Task: estimate the DFT-PBEsol result for the (11-20) surface of SnSi2Ge3 (space group P3m1) (4.1 Å film, hydrogen-capped).
Answer: calculated VBM–CBM gap 1.95 eV

Task: estimate the PBE+D3(BJ) result for a 2D sheet of BiSbSe<sub>3</sub> (space group R3m) (number of layers: 2).
Answer: calculated VBM–CBM gap 0.37 eV

Task: estimate the DFT-r2SCAN result for a neutral germanium antisite on the silicon site (GeSi) (next to 3 C) in ordered Si<sub>2.5</sub>Ge<sub>0.5</sub>C<sub>2</sub> (space group Cm) (supercell size: 30 atoms).
Answer: density of electronic states g(E) within roughly 0.4 eV on either side of the Fermi level 0.080 states/eV per atom

Task: estimate the DFT (LDA) result for the (111) face of Ti<sub>3</sub>Ag (space group Pm-3m) (11.7 Å thick film).
Answer: work function φ 3.97 eV

Task: estimate the DFT-r2SCAN result for the (010) face of TaVO<sub>5</sub> (space group P2<sub>1</sub>/m) (3.7 Å thick film).
Answer: average distance from each atom to its closest neighbor 1.761 Å, distance between the top and bottom atomic planes of the slab 2.213 Å and smallest interatomic separation 1.626 Å

Q: What does LAK give for O substituting for C (next to 2 Hf, 2 Nb and 2 Ta) in HfTaNb2C4 (space group Cmmm) (6.25% O)?
A: The density of electronic states g(E) within roughly 0.4 eV on either side of the Fermi level is 0.269 states/eV per atom.

Q: What does HSE06@PBE give for the (110) face of BC<sub>2</sub>N (space group P222<sub>1</sub>) (7.7 Å thick film)?
A: The ionisation energy is 5.62 eV.

Q: What does PET-MAD-S 1.6 (machine-learned potential) give for the (100) face of ordered Ta<sub>0.5</sub>Nb<sub>0.5</sub>P (space group Imm2) (5.0 Å thick film)?
A: The surface energy γ is 2.82 J/m2.

Q: What does rev-vdW-DF2 give for the (110) surface of MoB4 (space group Immm) (5.1 Å film)?
A: The density of electronic states g(E) within roughly 0.2 eV on either side of the Fermi level is 0.394 states/eV per atom.

Task: estimate the GLLB-SC result for BiAsS<sub>2</sub>I<sub>2</sub> (space group Pmc2<sub>1</sub>).
Answer: m<sub>e</sub>* 0.36 m0

Q: What does revPBE give for a neutral vacant vanadium site (Va<sub>V</sub>) in Nb<sub>2</sub>VTiN<sub>4</sub> (space group P-3m1) (supercell size: 32 atoms)?
A: The density of electronic states g(E) within roughly 0.4 eV on either side of the Fermi level is 0.472 states/eV per atom, the spin polarisation in the vicinity of the Fermi level is 16.71 %, the M<sub>tot</sub> per cell is 3.92 Bohr magnetons and the maximum spin magnetic moment on a single atom is 1.047 Bohr magnetons.

Q: What does DFT (LDA) give for S1 Sb2 Se1 Te1 (space group R3m) (remark: doubtful: the gap is so narrow that the bands may be inverted)?
A: The m<sub>e</sub>* is 0.11 m0.

Task: estimate the SevenNet-0 (machine-learned potential) result for ordered LiTa<sub>0.5</sub>Nb<sub>0.5</sub>O<sub>3</sub> (space group R-3).
Answer: Voigt–Reuss–Hill shear modulus 81.19 GPa, Hill Young's modulus E<sub>H</sub> 200.5 GPa, single-crystal elastic constant C11 227.0 GPa, single-crystal elastic constant C12 47.59 GPa, single-crystal elastic constant C13 89.35 GPa and single-crystal elastic constant C33 235.0 GPa

Task: estimate the DFT-r2SCAN result for a neutral Ge vacancy (site 1 of 2) in 4H-Ge (space group P63/mmc) (32-atom cell).
Answer: average displacement of first-nearest-neighbor atoms away from the defect site -0.160 Å and maximum host-atom displacement 0.357 Å

Task: estimate the DFT-r2SCAN result for a 2D sheet of beta-HfNI (thickness 1 layer).
Answer: m<sub>e</sub>* 0.66 m0

Task: estimate the DFT-PBEsol result for the (11-20) face of InAlO<sub>3</sub> (space group R3c) (10.3 Å thick film).
Answer: E<sub>vac</sub> − E<sub>CBM</sub> 4.82 eV

Q: What does DFT (LDA) give for the (010) surface of ScInN2 (space group C2/m) (6.5 Å film) (remark: doubtful: it includes the strain energy of another functional's geometry)?
A: The surface energy γ is 2.26 J/m2.

Task: estimate the PW91 result for the (100) face of HfTiN (space group Pmn2<sub>1</sub>) (4.7 Å thick film).
Answer: surface energy γ 2.46 J/m2

Task: estimate the DFT-PBEsol result for Na<sub>3</sub>Cl<sub>2</sub>Br (space group C2/m).
Answer: static relative permittivity 6.4

Task: estimate the SCAN result for SrPd<sub>2</sub>BiP (space group Fmm2).
Answer: volume 21.7 Å³ per atom

Q: What does DFT-PBE give for Al<sub>3</sub>FeCo (space group Cm)?
A: The total magnetic moment per atom is 0.43 μ_B/atom.

Q: What does DFT-r2SCAN give for Zr<sub>2</sub>CS MAX phase?
A: The lattice parameter along the a axis is 3.428 Å and the lattice parameter c is 12.20 Å.
In the lab, it shows a = 3.412, c = 12.145 Å (powder XRD).

Task: estimate the DFT-PBE result for a neutral fluorine interstitial (F<sub>i</sub>) in LiMnF<sub>3</sub> (space group P6<sub>3</sub>22) (supercell size: 30 atoms) (remark: not the ground state).
Answer: calculated maximum gap around the Fermi energy 1.373 eV and calculated HOMO-LUMO gap 0.080 eV

Q: What does HSE06@PBE give for the (11-20) face of ordered AlP<sub>0.5</sub>As<sub>0.5</sub> (space group P3m1) (5.9 Å thick film)?
A: The calculated smallest direct gap is 2.158 eV.